* rhombohedral AsCZr6 in R-3, no. 148: SevenNet-0 (machine-learned potential) E_form -0.4 eV per atom
* orthorhombic ordered Mo0.25W0.75Te2 in Imm2, no. 44, -1% equibiaxial strain in (010): LDA computed minimum vertical band gap 0.969 eV
* L10 FeNi in P4/mmm, no. 123, under +3.38% shear between [100] and [001]: rev-vdW-DF2+SOC electronic DOS in a window of about ±0.2 eV centered on the Fermi energy 0.648 states/eV per atom, highest spin magnetic moment among all atomic sites 2.493 Bohr magnetons, magnitude of the largest atomic orbital magnetic moment 0.047 Bohr magnetons; vs measured: unstrained FeNi (alloy, Fm-3m): ordered moment = 2.6 μB (for Fe, neutron diffuse scattering)
* monoclinic BaMg2O7Si2 in C2/c, no. 15, -1% [100] uniaxial strain: GGA-PBEsol elastic strain energy 0.305 meV per atom, stress along the uniaxial loading direction (positive for tension) -0.741 GPa
* monoclinic Se in P21, no. 4: rev-vdW-DF2 bulk modulus 15 GPa; vs measured: Se (P3121): bulk modulus = 8.3 GPa (298 K)
* trigonal PbS2Se2W in P3m1, no. 156, using the WSnS2Se2 cell parameters: SCAN electronic DOS in a window of about ±0.2 eV centered on the Fermi energy 0.307 states/eV per atom
* tetragonal Mg2SSn2Te3 in P4mm, no. 99: GGA-PBEsol volume 27 Å³/atom
* orthorhombic C4CrTi3 in Cmmm, no. 65: MACE-MPA-0 (machine-learned potential) G_Hill 192.4 GPa, Hill-averaged Young's modulus 467.1 GPa, Poisson's ratio (Voigt–Reuss–Hill average) 0.213, longitudinal sound velocity v_l (polycrystalline) 9.998 km s⁻¹, polycrystalline transverse sound velocity 6.035 km s⁻¹, θ_D from elastic constants 935.6 K
* monoclinic Co3Hf2Ni4 in C2/m, no. 12, -2.4% equibiaxial strain in (010): SevenNet-l3i5 (machine-learned potential) volume 12 Å³/atom
* orthorhombic Co2Si3TiZr2 in Cmc21, no. 36, +1% equibiaxial strain in (001): r²SCAN longest Si bond length in the first coordination shell 2.997 Å, out-of-plane strain ε_⊥ for the (001) orientation -0.568 %
* Mg2Au2Ga in P4/mbm: GGA-PBEsol volume 18 Å³/atom
* rhombohedral P in R-3m, no. 166: HSE06+D3(BJ) electronic DOS in a window of about ±0.2 eV centered on the Fermi energy 0.083 states/eV per atom